trigonal Cd3Mg3Se5Te in P3m1; DFT-PBEsol; theoretical band gap 0.81 eV
tetragonal RuCd2 in P4/mmm; PBEsol+DMFT; theoretical band gap 0.00 eV
Ra3BaO4 in Cmmm, on the lattice of Ra3SrO4; DFT-HSE06; theoretical band gap 2.96 eV
fluorite-type SrCl2, -2.4% strain along [110], no Poisson relaxation; HISS+SOC; theoretical band gap 7.35 eV [measured: unstrained SrCl2 (Fm-3m): band gap = 7.5 eV (Cl K and L2)]
Nb2PdSi2 in Immm, +1.5% uniaxial strain along [100]; DFT-HSE06; theoretical band gap 0.00 eV
cubic ZrPtGe in F-43m; DFT-HSE06; theoretical band gap 1.60 eV
zinc-blende GeC in F-43m; DFT-HSE06; theoretical band gap 2.41 eV
IrCu2Al3 in P-3m1; HSE03+SOC; theoretical band gap 0.00 eV
trigonal SrSn2Se3 in P-3m1; DFT-r2SCAN; theoretical band gap 0.65 eV
triclinic Bi4O7 in P-1; GW (G0W0@r²SCAN); theoretical band gap 2.33 eV [measured: band gap = 1.89 eV (optical gap quoted from earlier work)]
trigonal HfZr2SiC4 in P3m1; DFT (LDA); theoretical band gap 0.59 eV
trigonal V3WAl2C2 in P3m1; DFT-r2SCAN; theoretical band gap 0.00 eV
rhombohedral Ga5N2P2Sb in R3m; DFT-HSE06; theoretical band gap 0.00 eV
Al2B3P5 in Imm2; DFT (LDA); theoretical band gap 0.15 eV
tetragonal LaRu2SiAs in I4mm, -0.5% equibiaxial strain in (001); DFT-HSE06; theoretical band gap 0.00 eV
M'-YTaO4; DFT-HSE06; theoretical band gap 5.70 eV [measured: optical gap = 5.1 eV (at an unstated temperature, from absorption and luminescence, on a powder)]
rhombohedral NiSiO3 in R-3, uniaxially strained by -0.75% along [0001]; PBEsol+U; theoretical band gap 3.78 eV
trigonal Si7Ge9 in P3m1; GW (G0W0@r²SCAN); theoretical band gap 0.70 eV
cubic Ta3Ir in Pm-3n, lattice fixed to that of Mo3Ir; DFT-r2SCAN; theoretical band gap 0.00 eV [measured: unstrained Ta3Ir (A15, Pm-3n): band gap = 0 eV (a metal, no gap)]
delafossite PtCoO2, [0001], [11-20] shear strain component = +1.5%; DFT-HSE06; theoretical band gap 0.00 eV [measured: unstrained PtCoO2 (delafossite 3R, R-3m): band gap = 0 eV (metallic, no gap)]
Au4InPd7 in P-43m; OFR2; theoretical band gap 0.00 eV
hexagonal MoB4 in P63/mmc; LDA (VWN); theoretical band gap 0.00 eV
cubic CaYIr4 in F-43m; r²SCAN+SOC; theoretical band gap 0.00 eV
PNO in Cc, -1.5% biaxial strain in the (001) plane; HSE12s; theoretical band gap 6.98 eV